Calculated properties

[DFT (r2SCAN)] FeMn3Ni3 in #160, +1.6% strain applied along the [0001] axis: density of states within about 0.2 eV of the Fermi level = 1.494 states/eV per atom, energy relative to the unstrained cell = 3.725 meV/atom, uniaxial stress, positive in tension = 6.954 GPa
[DFT (PBEsol)] ZrCo5 in #65: bulk modulus = 201 GPa
[HISS] Ni12AlP3 in #123, ε_biax = +0.8% in the (100) plane: calculated band gap = 0.00 eV
[optB88-vdW] Ca2ZnNSb in #11, ε_biax = -1% in the (100) plane: volume = 21.7 Å³/atom
[optB88-vdW] C12H12S4 in #14, P = 2 GPa (remark: doubtful): mean electron mass = 8.85 m_e
[hybrid DFT (HSE06)] Cd3GeO in #221: density of states within about 0.2 eV of the Fermi level = 0.277 states/eV per atom
[DFT (r2SCAN)] Ga3B3As4Sb2 in #156: volume = 19.9 Å³/atom
[DFT (PBEsol)] La2Ni3MnSi4 in #115: transverse speed of sound in a polycrystal = 3.184 km/s, elastic Debye temperature = 419.1 K
[MS2] HfTiN2 in #59: density of states within about 0.2 eV of the Fermi level = 0.353 states/eV per atom
[rVV10] C6H4N2O4 in #14, P = 4.5 GPa: volume = 8.7 Å³/atom; vs experimental value: C6H4N2O4 (P21/c) at ambient pressure: volume 10.42 Å³/atom (diffraction)
[HSE06+D3] Sn2PtS6 in C2/m, -1.5% biaxial strain in the (001) plane, other dimensions held: calculated smallest direct gap = 2.493 eV, energy relative to the unstrained cell = 3.799 meV/atom, mean in-plane stress, positive in tension = -1.740 GPa
[BEEF-vdW] CrAu5 in #12: density of states within about 0.4 eV of the Fermi level = 0.387 states/eV per atom, largest spin moment on one atom = 3.694 μB